We ran GGA-PBEsol on Ag2ZnSnS2Te2 (#42) and found that its lattice constant a is 8.030 Å, its lattice constant b is 8.547 Å, its lattice constant c is 12.28 Å, its density is 5.668 g/cm³ and its mean distance to the nearest neighbour is 2.478 Å. When RuCu3Al3 (#160) (ε_[11-20] = +2%, uniaxial) is calculated with r²SCAN, the lattice constant a is 2.749 Å, the lattice constant c is 42.41 Å, the density is 6.585 g/cm³, the mean distance to the nearest neighbour is 2.553 Å, the shortest distance from Ru to its first shell of neighbours is 2.555 Å and the longest distance from Ru to its first shell of neighbours is 2.816 Å. We ran HSE on rhombohedral BiAlO3 (under biaxial strain of +1% in the (11-20) plane) and found that its lattice constant a is 5.399 Å, its lattice constant c is 13.49 Å, its density is 8.367 g/cm³, its mean distance to the nearest neighbour is 1.944 Å, its shortest distance from Bi to its first shell of neighbours is 2.247 Å and its longest distance from Bi to its first shell of neighbours is 2.593 Å. As measured, unstrained BiAlO3 (perovskite, R3c) has a density of 8.201 g/cm³ (from unit-cell volume). As measured, unstrained BiAlO3 (trigonal, R3c) has a = 5.375, c = 13.393 Å. We ran r²SCAN on Mn2CoPdNi2 (P4/mmm) (at 4 GPa) and found that its lattice constant a is 2.721 Å, its lattice constant c is 10.06 Å, its density is 8.755 g/cm³, its mean distance to the nearest neighbour is 2.513 Å and its mean distance from the Co site to its 12 nearest neighbours is 2.537 Å. We ran r2SCAN+D3(BJ) on C4H3F2N (#61) and found that its lattice constant a is 5.461 Å, its lattice constant b is 10.94 Å, its density is 1.719 g/cm³ and its mean distance to the nearest neighbour is 1.169 Å. When it is measured, a = 5.551, b = 11.017, c = 13.597 Å (120 K, diffraction, on the paper's own axes). We ran GGA-PBEsol on LiHg2TlTe4 (#42) and found that its lattice constant a is 9.159 Å, its lattice constant b is 9.160 Å, its lattice constant c is 12.95 Å, its density is 6.866 g/cm³ and its mean distance to the nearest neighbour is 2.762 Å. When HfZrTiNi4As3P (Pm) is calculated with r²SCAN, the lattice constant a is 6.267 Å, the lattice constant b is 3.708 Å, the lattice constant c is 7.132 Å, the density is 8.098 g/cm³, the mean distance to the nearest neighbour is 2.420 Å and the β of the conventional cell is 91.16 °. We ran r2SCAN+D3(BJ) on Mo2SSeTe2 (#160) and found that its lattice constant a is 3.385 Å, its lattice constant c is 39.78 Å, its density is 7.044 g/cm³ and its mean distance to the nearest neighbour is 2.558 Å. We ran GGA-PBEsol on Mn3Sn2Se2 (#166) (without spin polarization) and found that its lattice constant a is 5.323 Å, its lattice constant c is 14.00 Å, its density is 8.126 g/cm³ and its mean distance to the nearest neighbour is 2.428 Å. We ran r2SCAN+rVV10 on Hf2TaS2Se4 (P3m1) (+1.6% uniaxial strain along [0001]) and found that its lattice constant a is 3.623 Å, its lattice constant c is 18.64 Å, its density is 7.197 g/cm³, its mean distance to the nearest neighbour is 2.587 Å, its shortest distance from S to its first shell of neighbours is 2.511 Å and its longest distance from S to its first shell of neighbours is 2.526 Å. When InGaSSe (#31) (under biaxial strain of -2% in the (001) plane) is calculated with r²SCAN, the lattice constant a is 3.787 Å, the lattice constant b is 4.797 Å, the lattice constant c is 10.39 Å, the density is 5.201 g/cm³, the mean distance to the nearest neighbour is 2.437 Å and the shortest distance from S to its first shell of neighbours is 2.371 Å. When SrCuBi (#187) is calculated with r²SCAN, the lattice constant a is 4.579 Å, the lattice constant c is 4.639 Å, the density is 7.100 g/cm³ and the mean distance to the nearest neighbour is 2.935 Å. We ran r²SCAN on Hf3B2 (P4/mbm) and found that its lattice constant a is 6.452 Å, its lattice constant c is 3.492 Å, its density is 12.73 g/cm³ and its mean distance to the nearest neighbour is 2.279 Å. We ran r²SCAN on In3S4 (#227) and found that its lattice constant a is 11.05 Å, its density is 4.651 g/cm³, its mean distance to the nearest neighbour is 2.588 Å, its shortest distance from In to its first shell of neighbours is 2.554 Å and its longest distance from In to its first shell of neighbours is 2.674 Å. As measured, it has a = 10.724 Å (diffraction). We ran r²SCAN on MoCl3 (#221) (under an applied pressure of 0.5 GPa) and found that its lattice constant a is 4.762 Å, its density is 3.110 g/cm³, its mean distance to the nearest neighbour is 2.381 Å, its shortest distance from Mo to its first shell of neighbours is 2.381 Å, its longest distance from Mo to its first shell of neighbours is 2.381 Å and its change in volume is -0.778 %. Experimentally, MoCl3 (monoclinic) at ambient pressure has a density of 3.74 g/cm³ (298 K). When Al4N2AsSb (Pmm2) (-1% biaxial strain in the (100) plane) is calculated with r²SCAN (remark: doubtful: the k-mesh, or the interpolation on it, may be too coarse), the lattice constant a is 3.359 Å, the density is 4.253 g/cm³, the mean distance to the nearest neighbour is 2.081 Å, the shortest distance from Sb to its first shell of neighbours is 2.587 Å, the longest distance from Sb to its first shell of neighbours is 2.714 Å and the strain normal to the (100) plane is 0.653 %. We ran r²SCAN on Sn4SiCGe4 (#1) and found that its lattice constant a is 5.785 Å, its lattice constant b is 6.989 Å, its lattice constant c is 7.065 Å, its density is 5.593 g/cm³, its mean distance to the nearest neighbour is 2.307 Å and its shortest distance from C to its first shell of neighbours is 1.899 Å. When SnPt3S4Se4 (#156) (under an applied pressure of 1 GPa) is calculated with r2SCAN+D3(BJ), the lattice constant a is 3.660 Å, the lattice constant c is 21.08 Å, the density is 7.796 g/cm³ and the mean distance to the nearest neighbour is 2.492 Å. When C10H12Br2CuN4O2 (#2) (under an applied pressure of 2 GPa) is calculated with r2SCAN+D3(BJ), the lattice constant a is 3.696 Å, the lattice constant b is 7.151 Å, the lattice constant c is 11.29 Å, the density is 2.504 g/cm³, the mean distance to the nearest neighbour is 1.260 Å and the shortest distance from Cu to its first shell of neighbours is 2.003 Å. When C10H12Br2CuN4O2 (P-1) is measured, a = 3.926, b = 7.471, c = 11.568 Å (single crystal, 123 K, single-crystal X-ray diffraction, on the paper's own axes). When Y2ZnSb4 (#115) is calculated with r²SCAN, the lattice constant a is 4.279 Å, the lattice constant c is 10.10 Å, the density is 6.554 g/cm³ and the mean distance to the nearest neighbour is 2.914 Å. When MoIrCo5Al (Amm2) is calculated with r²SCAN, the lattice constant a is 4.100 Å, the lattice constant b is 5.104 Å, the lattice constant c is 8.888 Å, the density is 10.89 g/cm³, the mean distance to the nearest neighbour is 2.471 Å and the shortest distance from Mo to its first shell of neighbours is 2.450 Å. We ran GGA-PBEsol on CuAgGeS3 (Cm) (-1.5% biaxial strain in the (001) plane) and found that its lattice constant a is 12.40 Å, its lattice constant b is 3.730 Å, its lattice constant c is 5.585 Å, its density is 4.847 g/cm³, its mean distance to the nearest neighbour is 2.261 Å and its shortest distance from Ag to its first shell of neighbours is 2.477 Å. When CaYSe2 (#166) is calculated with GGA-PBEsol, the lattice constant a is 4.049 Å, the lattice constant c is 20.20 Å, the density is 4.984 g/cm³, the mean distance to the nearest neighbour is 2.873 Å and the shortest distance from Y to another atom is 2.866 Å. When Pb4S3Te (#12) (ε_[100] = +0.75%, uniaxial) is calculated with HSE, the lattice constant a is 14.45 Å, the lattice constant b is 4.298 Å, the lattice constant c is 7.444 Å, the density is 7.676 g/cm³, the mean distance to the nearest neighbour is 3.013 Å and the shortest distance from Te to its first shell of neighbours is 3.154 Å. When C16H10ZnN4O2 (#2) (under an applied pressure of 6 GPa) is calculated with HSE06+D3, the lattice constant a is 3.402 Å, the lattice constant b is 8.153 Å, the lattice constant c is 10.10 Å, the density is 2.194 g/cm³, the mean distance to the nearest neighbour is 1.194 Å and the shortest distance from O to its first shell of neighbours is 1.291 Å. We ran GGA-PBEsol on Fe4CoPd2Ni (#123) and found that its lattice constant a is 5.135 Å, its lattice constant c is 3.641 Å, its density is 9.578 g/cm³ and its mean distance to the nearest neighbour is 2.556 Å. We ran r²SCAN on Hf3Zr3GeSi2 (#189) and found that its lattice constant a is 7.382 Å, its lattice constant c is 3.732 Å, its density is 8.844 g/cm³, its mean distance to the nearest neighbour is 2.779 Å, its shortest distance from Si to its first shell of neighbours is 2.766 Å and its longest distance from Si to its first shell of neighbours is 2.916 Å. We ran HSE on Mg2AgF5 (Cmcm) (+2% biaxial strain in the (001) plane) and found that its lattice constant a is 3.974 Å, its lattice constant b is 10.52 Å, its lattice constant c is 9.943 Å, its density is 4.018 g/cm³, its mean distance to the nearest neighbour is 2.055 Å and its shortest distance from Ag to its first shell of neighbours is 2.436 Å. When TiAgGa (#194) (under biaxial strain of +1% in the (0001) plane) is calculated with r²SCAN, the lattice constant a is 4.468 Å, the lattice constant c is 5.732 Å, the density is 7.554 g/cm³, the mean distance to the nearest neighbour is 2.675 Å, the shortest distance from Ag to its first shell of neighbours is 2.580 Å and the longest distance from Ag to its first shell of neighbours is 2.951 Å. When MnFe4Pt3 (#6) (under biaxial strain of +1% in the (001) plane) is calculated with GGA-PBEsol, the lattice constant a is 2.680 Å, the lattice constant b is 8.556 Å, the lattice constant c is 4.463 Å, the density is 14.01 g/cm³, the mean distance to the nearest neighbour is 2.512 Å and the shortest distance from Mn to its first shell of neighbours is 2.472 Å. We ran GGA-PBEsol on CrAg3Se4 (#215) and found that its lattice constant a is 6.075 Å, its density is 5.120 g/cm³ and its mean distance to the nearest neighbour is 2.430 Å. We ran r²SCAN on Pt2NiCu9 (#65) (under biaxial strain of +3% in the (001) plane) and found that its lattice constant a is 5.312 Å, its lattice constant b is 15.94 Å, its lattice constant c is 3.460 Å, its density is 11.57 g/cm³, its mean distance to the nearest neighbour is 2.531 Å and its shortest distance from Cu to its first shell of neighbours is 2.491 Å.